GaF3 (R-3c): theory against experiment

Lattice constant a: calculated: LDA 4.818 Å; revPBE 5.23 Å; HSE06 5.088 Å; optB86b-vdW 4.903 Å; PBEsol 4.982 Å; optB88-vdW 4.911 Å; MS2 4.977 Å; PBE 5.102 Å; rVV10 4.941 Å; r2SCAN+D3 4.891 Å; PBE0 5.081 Å; r2SCAN-L 4.967 Å; PBE+D3 5.003 Å; r2SCAN 4.936 Å | measured: 5 Å (VF3 type); 5.012 Å (293 K, diffraction)
Cohesive energy: calculated: diffusion Monte Carlo on cohesion (with LDA's fixed nodes) 4.48 eV/atom; AFQMC, on the r2SCAN structure 4.26 eV/atom; the RPA on formation and cohesion (on r2SCAN's orbitals) 4.04 eV/atom; AFQMC on cohesion (with the RPA's size correction) 4.25 eV/atom; diffusion Monte Carlo, on the r2SCAN structure 4.48 eV/atom; r2SCAN+rVV10 4.37 eV/atom; PBE 4.11 eV/atom; r2SCAN 4.27 eV/atom; RPA, on the r2SCAN structure 4.04 eV/atom | measured: 4.35 eV per atom (heats of formation)
Density: calculated: HSE06+D3 4.52 g/cm³; PBE 4.204 g/cm³; r2SCAN+rVV10 4.73 g/cm³; HSE06 4.303 g/cm³; optB86b-vdW 4.56 g/cm³; r2SCAN 4.563 g/cm³; r2SCAN+U 4.57 g/cm³; PBEsol 4.462 g/cm³ | measured: 4.47 g/cm³ (rhombohedral); 4.5 g/cm³; 4.475 g/cm³
Lattice constant c: calculated: revTPSS 13.18 Å; rVV10 13.36 Å; r2SCAN 13.1 Å; HSE06+D3 13.09 Å; BLYP 13.31 Å; vdW-DF3-opt2 13.24 Å; optB88-vdW 13.29 Å; PBEsol 13.15 Å; LDA 12.99 Å; PBE0 13.09 Å; r2SCANh 13.07 Å; PBE 13.29 Å; r2SCAN+D4 13.11 Å; HSE06 13.09 Å | measured: 12.99 Å (293 K, diffraction)
Volume: calculated: LAK 11.55 Å³/atom; r2SCAN+U 11.52 Å³/atom; SevenNet-l3i5 (machine-learned potential) 12.46 Å³/atom; PET-OMAD-S (machine-learned potential) 11.84 Å³/atom; SevenNet-0 (machine-learned potential) 12.54 Å³/atom; PBEsol+D3(BJ) 11.13 Å³/atom; r2SCAN-L 11.71 Å³/atom; HSE06 12.22 Å³/atom; r2SCAN 11.52 Å³/atom; PBE0 12.19 Å³/atom; PBE 12.51 Å³/atom; optB88-vdW 11.55 Å³/atom; PBEsol 11.78 Å³/atom; MS2 11.72 Å³/atom | measured: 11.77 Å³/atom (293 K, diffraction)
Formation energy: calculated: LDA -2.816 eV/atom; r2SCAN -2.903 eV/atom; r2SCAN0 -3.026 eV/atom; PBEsol -2.628 eV/atom; PET-MAD-S 1.6 (machine-learned potential) -2.919 eV/atom; PW91 -2.615 eV/atom; SevenNet-0 (machine-learned potential) -2.579 eV/atom; HSE06 -2.785 eV/atom; rev-vdW-DF2 -2.677 eV/atom; PBE0 -2.794 eV/atom; PBE -2.582 eV/atom; revPBE+D3 -2.512 eV/atom; vdW-DF3-opt2 -2.707 eV/atom; BEEF-vdW -2.672 eV/atom | measured: -1163 kJ/mol, or -3.0134 eV/atom (formation enthalpy, hexagonal); -1160 kJ/mol, or -3.01 eV/atom (formation enthalpy, 298 K, thermochemical tables)